Simulation summary

Task: estimate the DFT-PBE result for SnTiSr2O6 in I4/m.
Answer: energy of formation -2.68 eV per atom

Q: What does DFT-r2SCAN give for Fe2As in P4/nmm?
A: The density of states within about 0.2 eV of the Fermi level is 0.757 states/eV per atom, the spin polarisation near the Fermi level is -32.70 % and the largest spin moment on one atom is 2.744 μB.
As measured, it has an ordered moment of 1.28 μB (Cu2Sb type, for Fe, M(I) site).

Task: estimate the r²SCAN+SOC result for Al2RhOs(110) in Fm-3m (slab thickness = 4.2 Å).
Answer: work function 4.82 eV

Q: What does BKS (force field) give for the (110) surface of SiO2 in I-4 (6.3 Å film) (remark: doubtful)?
A: The surface energy is 2.48 J/m².
When SiO2 (phase not stated) is measured, the mean surface energy is 0.2577 J/m² (powder, filler surface in air, sum of dispersion and polar components, gravimetric wetting measurement).

Task: estimate the DFT-r2SCAN result for a thin (001)-oriented layer of MoW (approximately 9 Å thick, {110} in cubic notation).
Answer: work function 4.74 eV

Q: What does DFT-r2SCAN give for a neutral boron vacancy defect (VB) in BAl5N6 in R3 (supercell size: 48 atoms)?
A: The computed widest gap near the Fermi level is 3.762 eV and the computed gap between filled and empty levels is 0.954 eV.

Task: estimate the rev-vdW-DF2 result for Mn2P2As3Cl3 in P31m.
Answer: energy of formation -0.32 eV per atom

Q: What does PBE+D3(BJ) give for a two-dimensional structure of rhombohedral WS2 (layer number N = 1)?
A: The ionization potential is 5.65 eV.
In the lab, WS2 (R3m) shows an ionisation energy of 5.74 eV (film, 1 layer).

Task: estimate the DFT-PBEsol result for MnP-type RuP(100) (slab thickness = 5.5 Å).
Answer: mean distance to the nearest neighbour 2.298 Å, distance between the film's outermost nuclei 4.650 Å and shortest distance between two atoms 2.296 Å

Q: What does DFT-r2SCAN give for MnP-type PtSi?
A: The density of states within about 0.2 eV of the Fermi level is 0.218 states/eV per atom.

Task: estimate the DFT-PBEsol result for WTa3O8 in C2/m.
Answer: density of states within about 0.4 eV of the Fermi level 0.410 states/eV per atom

Task: estimate the DFT (LDA) result for a two-dimensional structure of ZrHfSe3Te in Pm (layer number N = 1) (remark: doubtful).
Answer: density of states within about 0.2 eV of the Fermi level 0.131 states/eV per atom

Q: What does DFT-PBEsol give for a thin (110)-oriented layer of RuHf (approx. thickness 9 Å, Al instead of the outermost Hf)?
A: The density of states within about 0.2 eV of the Fermi level is 0.575 states/eV per atom.

Task: estimate the AM05 result for GeC7 in P-43m.
Answer: energy of mixing from C and Ge in the Fd-3m structure 733.8 meV/atom

Q: What does DFT-PBEsol give for ZnSnMg2O4(110) in I4mm (slab thickness = 8.7 Å)?
A: The computed smallest direct gap is 1.996 eV.

Task: estimate the rVV10 result for a two-dimensional structure of BiScSb2Te6 in Cm (layer number N = 1).
Answer: hole mass (harmonic mean over directions) 0.831 m_e

Task: estimate the MACE-MPA-0 (machine-learned potential) result for the (100) surface of Pb4SnSe5 in I4/mmm (6.4 Å film).
Answer: surface energy 0.40 J/m²

Task: estimate the DFT (LDA) result for a germanium dopant on an aluminum site (GeAl) (3-fold site) in Al2NP in P3m1 (1 of 18 replaced) (remark: doubtful: it includes the strain energy of another functional's geometry).
Answer: substitution energy 2.29 eV

Q: What does AM05 give for a neutral Sn-on-Te antisite in SnTe in R-3m (under +0.75% of biaxial strain in the (0001) plane, 32-atom cell, Te-rich)?
A: The defect formation energy is 1.88 eV.

Task: estimate the PBE+D3(BJ) result for a neutral indium-on-aluminum antisite (InAl) in Al2GaInN4 in P-42m (32-atom supercell, elemental reference states) (remark: doubtful: it includes the strain energy of another functional's geometry).
Answer: defect formation energy 3.10 eV

Task: estimate the PET-OMAD-S+D3(BJ) (machine-learned potential) result for a two-dimensional structure of BiSbSeTe2 in C2/m (layer number N = 1).
Answer: energy of formation -0.11 eV per atom

Q: What does DFT-HSE06 give for Zn3STe2 in P3m1?
A: The computed widest gap near the Fermi level is 1.412 eV and the computed gap between filled and empty levels is 1.412 eV.

Q: What does DFT-PBE give for Mo2TiHfC4 in C2/m?
A: The lowest optical phonon at the zone centre (negative if imaginary) is 115.5 cm⁻¹.

Task: estimate the DFT (LDA) result for ReMoS4 in Cc.
Answer: density of states within about 0.4 eV of the Fermi level 0.497 states/eV per atom

Q: What does DFT-PBE give for neutral carbon in an interstitial position (C_i) in Al6WTi in P4/mmm (supercell size: 32 atoms)?
A: The density of states within about 0.4 eV of the Fermi level is 0.335 states/eV per atom.

Task: estimate the HSE06@PBE result for SnGeO4(100) in P-42_1m (slab thickness = 4.6 Å).
Answer: computed smallest direct gap 4.371 eV

Task: estimate the DFT-PBEsol result for the (110) surface of TiNbC2 in P4/mmm (6.6 Å film).
Answer: work function 3.76 eV

Task: estimate the MACE-MPA-0 (machine-learned potential) result for Ru substituting for Co in CoP3 in Im-3 (1 in 8).
Answer: substitution energy 0.15 eV

Task: estimate the RPBE+U result for RuTiBa2O6 in P4/mmm.
Answer: density of states within about 0.4 eV of the Fermi level 0.381 states/eV per atom

Q: What does DFT-PBEsol give for the (10-10) surface of wurtzite CdS in P63mc (3.6 Å film)?
A: The mean distance to the nearest neighbour is 2.436 Å, the distance between the film's outermost nuclei is 1.718 Å and the shortest distance between two atoms is 2.436 Å.

Q: What does SevenNet-l3i5 (machine-learned potential) give for a neutral aluminum-on-indium antisite (AlIn) in AlInN2 in I-42d (32-atom supercell, elemental reference states)?
A: The defect formation energy is -2.45 eV.

Q: What does DFT-PBE give for TiZrS2Se2 in Pm (remark: doubtful)?
A: The density of states within about 0.2 eV of the Fermi level is 0.137 states/eV per atom.